Computed values

AsIn5NP3 (Imm2, No. 44), uniaxially strained by -2% along [100]
functional: SevenNet-l3i5 (machine-learned potential)
volume: 24 Å³/atom

Pb3SnTe4 (R-3m, No. 166)
functional: PBEsol
remark: without LO-TO splitting
highest Γ-point phonon frequency: 127 cm⁻¹
measured: Sn0.25Pb0.75Te (alloy, Fm-3m): highest zone-centre phonon = 35.7 cm⁻¹ (film, 300 K, infrared reflectivity)

Ga2GeSe (I-42d), on the lattice of Ga2GeS
functional: HSE06
theoretical direct band gap: 1.677 eV

Cd3Mg2S5 (R3m, No. 160), biaxial ε∥ = +1.5%, (0001) plane
functional: MN15
theoretical direct band gap: 3.992 eV

La2InGa3Al4 (Amm2), +1.6% uniaxial strain along [001]
functional: HSE06
theoretical band gap: 0.0 eV

CdYZnZr (I4/mmm, No. 139)
functional: BLYP
volume: 23 Å³/atom

BiLi2SbSe4 (P2/m, No. 10)
functional: TASK
orientationally averaged effective hole mass (harmonic average): 0.919 m_e

Br2O2Pb2Zn (C2/m, No. 12)
functional: BEEF-vdW
compression modulus: 26 GPa

Ca2Ta2O7 (C2/m)
functional: evGW0@r2SCAN
theoretical direct band gap: 7.053 eV

B3Ca5FO9 (Cm, No. 8), +1.5% [010] uniaxial strain, lateral dimensions fixed
functional: PBEsol
minimum optical phonon frequency ω_min at the Γ point (imaginary modes negative): 43.74 cm⁻¹
one-third of the trace of the high-frequency dielectric tensor: 2.974
directionally averaged long-wavelength refractive index: 1.725

fergusonite LaNbO4, uniaxially strained by -0.8% along [001]
functional: r2SCAN
minimum optical phonon frequency ω_min at the Γ point (imaginary modes negative): 98.13 cm⁻¹
one-third of the trace of the high-frequency dielectric tensor: 4.437
directionally averaged long-wavelength refractive index: 2.106
measured: unstrained LaNbO4 (C2/c): refractive index = 2.2 (at 589 nm, greatest principal value)

Sr2Ga2Al2Te5S3 (P1)
functional: PET-MAD-S 1.6 (machine-learned potential)
compression modulus: 27 GPa

Ge4SiSn5 (Imm2, No. 44), at 6 GPa
functional: PET-OMat-S (machine-learned potential)
volume: 27 Å³/atom

BaCd2S3 (Immm)
functional: HSE06
ΔHf: -1.1 eV/atom

Bi2CaLi4 (R-3m, No. 166)
functional: PBEsol
remark: doubtful
one-third of the trace of the high-frequency dielectric tensor: 11.97
directionally averaged long-wavelength refractive index: 3.459

HgPb3Se3Te (R3m, No. 160), at 2 GPa
functional: WC
theoretical direct band gap: 0.294 eV

Ca2Pd2Sn (Immm, No. 71)
functional: PBEsol
polycrystalline longitudinal elastic wave velocity vl: 4.261 km s⁻¹
S-wave velocity of the polycrystalline material: 2.211 km s⁻¹
Debye temperature derived from elastic moduli: 261.8 K

TiPtNiZn (I-4m2), -2.25% uniaxial strain along [100]
functional: r2SCAN
remark: doubtful: the average over energy may be far from the value at the Fermi level itself, and can even change the other way
DOS within ~0.2 eV of EF: 0.458 states/eV per atom

Mg2RuSn (P63/mmc, No. 194)
functional: rSCAN
theoretical band gap: 0.0 eV

As2Cu2Ga4SSe3 (C2, No. 5)
functional: r2SCAN
average nearest-neighbor distance around Se (CN = 4): 2.436 angstrom
average nearest-neighbor distance around S (CN = 4): 2.310 angstrom

Ba2RuRhGe2 (P-4m2), +0.5% uniaxial strain along [100]
functional: PBEsol
cell parameter along the c axis: 8.271 angstrom
ρ: 6.777 g/cm³
average distance from each atom to its closest neighbor: 2.749 angstrom
smallest first-neighbour distance of ruthenium: 2.465 angstrom
maximum distance from Ru to its first-shell neighbors: 2.472 angstrom
mean transverse normal strain: -0.262 %

Ca2Hf3O8 (C2/m, No. 12)
functional: PBEsol
Voigt–Reuss–Hill shear modulus: 53.21 GPa
VRH Young's modulus: 139.5 GPa
VRH Poisson's ratio: 0.311
polycrystalline longitudinal elastic wave velocity vl: 5.328 km s⁻¹
S-wave velocity of the polycrystalline material: 2.791 km s⁻¹

HfSeSi (P4/nmm, No. 129)
functional: PET-OMAD-S (machine-learned potential)
ΔHf: -1.1 eV/atom

BaF6Ti (Cmme, No. 67), cell parameters taken from BaZrF6
functional: SCAN+rVV10
theoretical direct band gap: 4.397 eV

Cu3Ti (Pmmn, No. 59), uniaxially strained by -0.5% along [100]
functional: PET-OMAD-S (machine-learned potential)
volume: 12 Å³/atom

In4N5Sc (I-4m2, No. 119)
functional: MACE-MPA-0 (machine-learned potential)
elastic stiffness constant C44: 58.14 GPa
VRH Poisson's ratio: 0.324
polycrystalline longitudinal elastic wave velocity vl: 5.303 km s⁻¹
S-wave velocity of the polycrystalline material: 2.705 km s⁻¹
Debye temperature derived from elastic moduli: 359.0 K

InO3Sb (R3m, No. 160), at 1.5 GPa
functional: HSE06+BSE
lowest direct exciton binding energy: 0.397 eV
n at 589 nm including e–h interaction: 2.203

Ga3Mg2Ru (R-3m, No. 166), biaxial ε∥ = -3%, (0001) plane
functional: PBEsol+DMFT
theoretical band gap: 0.0 eV

AlGa2 (C2/m, No. 12)
functional: HISS+SOC
volume: 17 Å³/atom

AlGa3S5Se (Cm, No. 8)
functional: HSE06
theoretical band gap: 2.0 eV

Ba3In2O6 (I4/mmm, No. 139)
functional: r2SCAN
remark: without LO-TO splitting
highest Γ-point phonon frequency: 567 cm⁻¹

Cd4Pt2InAl (P-6m2), on the lattice of Mg4Pt2InAl
functional: PBEsol
DOS within ~0.2 eV of EF: 0.233 states/eV per atom